First-principles data

- KPb<sub>4</sub>S<sub>5</sub> (001) surface (space group No. 87): r²SCAN+rVV10 specific surface energy 0.3 J/m²
- Ga2GeO5 (space group P-1): HSE ΔE<sub>f</sub> -1.9 eV per atom
- Ti<sub>3</sub>NbC<sub>4</sub> (space group No. 221), spin-orbit: if heavy: phonons alone in r²SCAN, at 300 K intrinsic (phonon-limited) resistivity ρ<sub>e</sub>-ph at room temperature (r²SCAN plus SOC correction, if any) 15.95 micro-ohm cm, electronic mean free path ℓ at room temperature from r²SCAN, with any spin–orbit coupling correction included 8.7 nm
- Cu<sub>2</sub>Ni<sub>3</sub>Se<sub>8</sub> (space group No. 12): r²SCAN density 6.44 g cm⁻³, energy relative to competing phases 44 meV/atom, cohesive energy (E<sub>coh</sub>) 3.47 eV per atom, Fermi-level density of states 0.40 per eV per atom
- HgZnSeS (space group No. 160): HSE net spin moment 0.0 Bohr magnetons per atom
- Mg<sub>2</sub>Te<sub>3</sub>O<sub>8</sub> (space group No. 15): HSE calculated lowest direct bandgap 4.96 eV, calculated band-gap energy (incl. SOC) 4.90 eV, density 4.84 g cm⁻³, energy relative to competing phases -28 meV/atom
- Sc2SnTe4 (space group C2/m): r²SCAN lattice contribution to the thermal conductivity at room temperature, maximized over direction (Boltzmann equation, r2SCAN functional) 1.40 W/(m K), fraction of bulk lattice thermal conductivity retained at a grain size of 50 nm at room temperature (r2SCAN) 71.2 %
- aluminum tetraoxycarbide (space group No. 36): r²SCAN+rVV10 calculated electronic band gap 4.3 eV
- Cd<sub>2</sub>ZnTe<sub>3</sub> (space group No. 9), temperature: 300: GGA-PBEsol c-axis lattice thermal conductivity at room temperature (BTE, PBEsol) 4.31 W/(m K)
- AgCuInGaTe<sub>4</sub> (space group No. 82): r²SCAN lattice contribution to the thermal conductivity at room temperature, maximized over direction (Boltzmann equation, r2SCAN functional) 3.67 W/(m K), fraction of bulk lattice thermal conductivity retained at a grain size of 50 nm at room temperature (r2SCAN) 37.3 %
- Zn2GeSiP4 (space group I-4), temperature: 300, grain: 20, mass of: Si, mass: 70.0: Boltzmann equation in r²SCAN, with Si's mass set to 70 direction-averaged κ<sub>L</sub> (20 nm grains, 300 K, r²SCAN phonon BTE, one element's mass changed) 4.29 W/(m K)
- Mn<sub>2</sub>InCr<sub>3</sub>Se<sub>8</sub> (space group No. 166): r²SCAN mean atomic volume 23 Å3/atom
- Bi2MgO6 (space group P-31m), temperature: 300, mass of: Mg, mass: 40.1: Boltzmann equation in r²SCAN, with Mg's mass set to 40.1 r2SCAN Boltzmann-transport lattice thermal conductivity κ<sub>lat</sub> at room temperature, averaged over x, y and z, with the mass of one element artificially changed 6.12 W/(m K), phonon thermal conductivity κ<sub>ph</sub> in the highest-κ direction at room temperature, from the Boltzmann equation with r2SCAN and a modified mass for one element 6.77 W/(m K), smallest principal component of the lattice thermal conductivity tensor at room temperature from the Boltzmann transport equation with r²SCAN and a modified mass for one element 4.84 W/(m K), ratio of maximum to minimum directional lattice thermal conductivity at room temperature from the Boltzmann transport equation with r2SCAN and an altered atomic mass for one element 1.40, κ<sub>lat</sub> (avg., isotopically pure, 300 K, r2SCAN-BTE, mass of one element modified) 6.15 W/(m K), average phonon linewidth-to-frequency ratio at room temperature from the r2SCAN Boltzmann transport equation with the mass of one element modified 1.84 %
- rock-salt barium sulfide (space group No. 225): HSE ΔE<sub>f</sub> -2.3 eV per atom [expt.: formation enthalpy = -443.5 kJ/mol (NaCl type, 298 K)]
- In6ReO12 (space group R-3), (21-31) surface: r²SCAN specific surface energy 0.9 J/m²
- thorium oxytelluride (space group No. 129): HSEsol mean atomic volume 21 Å3/atom [expt.: volume = 21.27 Å³/atom (100 K, diffraction)]
- La<sub>3</sub>SiTe<sub>2</sub> (space group No. 70): r²SCAN+rVV10 ΔE<sub>f</sub> -1.6 eV per atom
- Lu5Pb3 (space group P63/mcm): the Boltzmann equation for a metal (r²SCAN, scaled by Ziman's formula, with PBEsol's spin-orbit correction) Ziman resistivity ρ<sub>e</sub>-ph at T = 77 K (r²SCAN plus SOC correction, if any) 21.20 micro-ohm cm
- CdNpO<sub>4</sub> (space group No. 65): r²SCAN bulk modulus 133 GPa
- ordered Mg<sub>0.8</sub>Hg<sub>0.2</sub>S (10-1) surface (space group No. 12): r²SCAN+rVV10 specific surface energy 0.6 J/m²
- KCu<sub>4</sub>As<sub>2</sub> (space group No. 166): Meep, on r²SCAN+rVV10 extinction ratio of the wire-grid polariser at a wavelength of 248 nm 27.2 dB, TM transmittance of the wire-grid polarizer at 248 nm 44 %
- Sb2Se2S (space group Pnma): HSE06+D3 ΔE<sub>f</sub> -0.3 eV per atom
- SrSc<sub>2</sub>Se<sub>4</sub> (space group No. 227): DD-r²SCANH with spin-orbit coupling calculated electronic band gap 3.0 eV
- TiMn (space group No. 221), spin-paired calculation: r²SCAN G 59.2 GPa, Young's modulus of elasticity 161 GPa